Experimentally, unstrained Bi1 S2 (C2/m) has an optical gap of 1.1 eV (at an unstated temperature, by UV-Vis-NIR spectroscopy). HSE06@PBE predicts that Bi1 S2 in C2/m ((001) biaxial strain, ε = +2%) has a theoretical electronic band gap of 1.6 eV. PBEsol predicts that Cs1 F6 Ti1 Tl1 in P3m1 (uniaxial [11-20] strain of -3%, laterally clamped) has a theoretical electronic band gap of 4.0 eV. B3LYP gives O4 Si1 Sn1 in C2221 a theoretical electronic band gap of 5.1 eV. When K1 S2 Sb1 (C2/c) is measured, the band gap is 1.67 eV (polycrystal, 300 K, database entry flagged as not calculated). HSE06@PBE predicts that K1 S2 Sb1 in C2/c has a theoretical electronic band gap of 2.3 eV. PBEsol gives Ge1 Pb2 Sn1 in P-4m2 (-3% strain applied along the [110] axis) a theoretical electronic band gap of 0.0 eV. Experimentally, Al3 Ga1 O6 (alloy, R-3c) has a band gap of 7.88 eV (film, XPS energy-loss onset). r2SCAN gives Al3 Ga1 O6 in R3 a theoretical electronic band gap of 5.8 eV. In experiments on unstrained CuAl0.5Ga0.5O2 (alloy, R-3m), the band gap is 2.84 eV (optical absorption). PBE predicts that Cu2GaAlO4 in Pnnm (-4.5% biaxial strain in the (001) plane) has a theoretical electronic band gap of 1.9 eV. Experimentally, InSe (rhombohedral, R3m) at ambient pressure has a band gap of 1.32 eV (indirect). r2SCAN+D3(BJ) predicts that gamma-InSe in R3m (at 3 GPa) has a theoretical electronic band gap of 0.9 eV. HSE06 predicts that a sheet of C (-1.2% biaxial strain in its plane) has a theoretical electronic band gap of 0.0 eV. HSE06 predicts that Ga2 N5 Sc3 in Immm (fixed Sc3In2N5 cell) has a theoretical electronic band gap of 2.1 eV. PBEsol gives As1 P3 Sn2 Zn2 in C2 a theoretical electronic band gap of 0.6 eV. PBE0@PBE gives Na1 P1 Pd1 Se4 in I4/mcm a theoretical electronic band gap of 2.3 eV. PBEsol predicts that Al1 In1 Sb2 in P-4m2 (+1% strain applied along the [100] axis) has a theoretical electronic band gap of 0.4 eV. PBE gives an ultrathin sheet of Ge1 Sb2 Se1 Te3 (+0.5% uniaxial strain along the shortest lattice vector) (remark: doubtful: the k-points may have missed a band edge, or a crossing of bands) a theoretical electronic band gap of 0.2 eV. PBE predicts that ScInAl2O6 in R3 has a theoretical electronic band gap of 3.3 eV. mBJ gives Mg1 Te3 in P-421m a theoretical electronic band gap of 1.0 eV.